Calculated properties

trigonal Ru6Ir (space group P-3m1) was studied in GGA-PBE, where its density of states N(E) averaged over approximately EF ± 0.4 eV equals 0.850 states/eV per atom.

Within GGA-PBEsol, orthorhombic Fe3CoPt4Ni4 (space group Pmm2) (uniaxially strained by -1% along [100]) is found to have a density of states N(E) averaged over approximately EF ± 0.4 eV of 0.892 states/eV per atom, a spin polarization around the Fermi energy of -51.60 % and a highest spin moment of any atom of 3.049 μB.

ScBN2 (space group P-62m) was studied in rev-vdW-DF2, where its density of states N(E) averaged over approximately EF ± 0.4 eV equals 0.096 states/eV per atom.

Within GGA-PBE, Ta3NbN4 (space group Cm) is found to have a density of states N(E) averaged over approximately EF ± 0.4 eV of 0.171 states/eV per atom.

Within GGA-PBE, wolframite-type FeWO4 is found to have a density of states N(E) averaged over approximately EF ± 0.4 eV of 0.454 states/eV per atom, a spin polarization around the Fermi energy of -99.81 % and a highest spin moment of any atom of 3.557 μB. Experiment gives it an ordered moment of 4.75 μB (for Fe, 30 K, neutron powder diffraction).

orthorhombic NbTaAl4 (space group Imma) was studied in DFT-LDA, where its density of states N(E) averaged over approximately EF ± 0.4 eV equals 0.411 states/eV per atom.

rhombohedral Li8VO6 (space group R-3) (ε_biax = +0.75% in the (0001) plane) was studied in GGA-PBEsol (remark: doubtful: the average over energy may be far from the value at the Fermi level itself, and can even change the other way), where its density of states N(E) averaged over approximately EF ± 0.4 eV equals 0.242 states/eV per atom.

Within revPBE, CrSb (space group P63/mmc) (started as wurtzite) is found to have a density of states N(E) averaged over approximately EF ± 0.4 eV of 0.505 states/eV per atom, a spin polarization around the Fermi energy of 74.14 % and a highest spin moment of any atom of 3.152 μB. Measurements on CrSb (B8_1 (NiAs type), P63/mmc) find an ordered moment of 2.7 μB (for Cr, given as 2S, below Neel point, neutron diffraction).